ordered Zr0.5Ti1.5Si in Fmm2 by DFT (r2SCAN) → bulk modulus 141 GPa
SrCdB2O5 in C2/c by DFT (r2SCAN) → electronic permittivity 3.10, lowest optical vibration at Γ 66 cm⁻¹, highest vibration at Γ, with the longitudinal shift 1448 cm⁻¹
Li2O (lithium oxide) in P-31m by hybrid DFT (HSE06) → calculated band gap 4.91 eV; vs lab value: Li2O (Fm-3m): optical gap 6.6 eV (optical absorption)
intermetallic TaIr7 in P4/mmm, non-spin-polarized by DFT (r2SCAN) → density 21.79 g/cm³, cohesive energy 7.54 eV/atom, states at Fermi level 0.797 per eV per atom